DFT results

r²SCAN gives CdSiN2 (I-42d, no. 122) (+1.2% (001) biaxial strain) a volume of 12 Å³/atom.
r²SCAN predicts that Al5PAs2Sb2 (I-4m2) has a volume of 25 Å³/atom.
PET-OMAD-S+D3(BJ) (machine-learned potential) predicts that C12H12CrO6 (R3) (at 1.5 GPa) has a volume of 9 Å³/atom. When C12H12CrO6 (R3) at ambient pressure is measured, the volume is 10.30 Å³/atom (293 K, diffraction).
r²SCAN predicts that Hg3Zn5S7Se (P3m1) has a volume of 22 Å³/atom.